Simulation summary

LuCo3 [R-3m]; r2SCANh; spin moment of Lu 0.32 μB; spin moment of Co 2.06 μB
Lu [P63/mmc]; r2SCAN+rVV10; spin moment of Lu 0.32 μB
cubic Laves phase LuFe$_2$; LAK; spin moment of Lu 0.57 μB; spin moment of Fe 2.87 μB [experiment: ordered moment = 1.69 μB (polycrystal, for Fe, 4.2 K, 57Fe spin-echo NMR)]